Crystal  Symmetry  Functional  Volume [Å³/atom]  expt.
lanthanum nickel silicide LaNi2Si2  #139  DFT-r2SCAN  16  -
holmium tin iodide Ho2SnI2  #164  r2SCAN+rVV10  35  -
LiGdS2  R-3m  DFT-r2SCAN  21  -
Nb2FeB2  P4/mbm  DFT-r2SCAN  11  -
barium tin telluride Ba2SnTe3  #12  r2SCAN+rVV10  39  -
hafnium tantalum carbide HfTa3C4  #65  DFT-PBEsol  11  -
Zr8O3N  #10  DFT-r2SCAN  16  -
titanium oxide TiO  #225  DFT-PBEsol  9  volume 9.89 Å³/atom (diffraction)